{"formula": "alpha-dibismuth trimolybdenum dodecaoxide", "xc": "HSE", "calculated band gap E_g [eV]": 3.99, "experimental value": "band gap = 2.88 eV"}
{"formula": "AuSe (gold monoselenide)", "sg": "C2/m, no. 12", "xc": "PBE0", "calculated band gap E_g [eV]": 1.56, "experimental value": "band gap = 0.6 eV (α, bulk)"}
{"formula": "Sr3Cu2Sc2O5S2", "sg": "I4/mmm, no. 139", "case": "geometry optimized with r2SCAN", "xc": "r²SCANh", "calculated band gap E_g [eV]": 3.02, "experimental value": "band gap = 3.1 eV"}
{"formula": "cubic CsSnCl3", "sg": "Pm-3m", "xc": "r²SCANh", "calculated band gap E_g [eV]": 1.35, "experimental value": "optical gap = 2.83 eV (at room temperature, by diffuse reflectance, on a powder)"}
{"formula": "cubic BAs", "sg": "F-43m", "xc": "r²SCANh", "calculated band gap E_g [eV]": 1.84, "experimental value": "band gap = 1.8 eV (approximate value)"}
{"formula": "CsPbI2Br", "sg": "Pnma", "xc": "BEEF-vdW", "calculated band gap E_g [eV]": 2.07}
{"formula": "Cd4As2I3", "sg": "Pa-3", "case": "on the r2SCAN+rVV10 structure", "xc": "PBE0", "calculated band gap E_g [eV]": 2.83}
{"formula": "bromellite (beryllium oxide)", "case": "geometry optimized with r2SCAN", "xc": "QSGW with the vertex", "calculated band gap E_g [eV]": 11.61, "experimental value": "band gap = 10.5 eV (300 K, average over anisotropy)"}